Simulation summary

* orthorhombic W2MoS6O3 (Cmmm, no. 65): MACE-MPA-0 (machine-learned potential) average volume per atom 23.1 Å³ per atom
* rhombohedral Fe2S3O12, -1% biaxial strain in the (0001) plane: GGA-PBEsol average volume per atom 12.9 Å³ per atom [observed: unstrained Fe2S3O12 (R-3): volume 12.75 Å³/atom (diffraction)]
* orthorhombic TaRuRhCo (Pmmm, no. 47), +1.5% uniaxial strain along [010]: PET-OMat-S (machine-learned potential) average volume per atom 14.0 Å³ per atom
* hexagonal Ba2Hf2P3Cl3 (P-6m2, no. 187): PET-OMAD-S (machine-learned potential) average volume per atom 23.7 Å³ per atom